| Crystal | Space group | System | Theory | Remark | Workfunction [eV] | observed |
|---|---|---|---|---|---|---|
| (111)-oriented silver surface | - | film 9.6 angstroms in thickness | PBE | - | 4.50 | work function = 4.6 eV (fcc, (111) face, 300 K, UPS secondary electron cutoff) |
| 3R-niobium disulfide | - | 2D slab, 2L | r2SCAN+D3(BJ) | - | 6.27 | - |
| (001)-oriented orthorhombic Mo2WSi6 surface | #21 | film 6.6 angstroms in thickness | PBE | - | 4.30 | - |
| (010)-oriented orthorhombic GaCuCoAs surface | #31 | film 5.8 angstroms in thickness | r2SCAN | - | 4.58 | - |
| (100)-oriented tetragonal Ni2SrGe2 surface | #139 | film 12.4 angstroms in thickness | PBE | - | 3.53 | - |
| vanadium(III) oxychloride | - | neutral v_O in a sheet, 24-atom supercell | PBEsol | - | 5.22 | - |
| rhombohedral Sb | R-3m | (10-11) surface, 7.2 Å film | LDA | - | 4.59 | Sb (R-3m): work function = 4.7 eV |
| (001)-oriented rock-salt yttrium antimonide surface | - | film 12.2 angstroms in thickness | PBEsol | - | 4.16 | - |
| MoMn | Cmmm | (100) surface, 10.9 Å film | PBE | - | 3.77 | - |
| (001)-oriented monoclinic W2NbTa surface | #15 | film 6.9 angstroms in thickness | LDA | - | 4.60 | - |
| bismuth telluride | - | neutral V_Bi in a sheet, 35-atom supercell | PBEsol | doubtful | 5.27 | - |
| ScInN2 | R-3m | (10-10) surface, 5.6 Å film | PBEsol | - | 4.65 | - |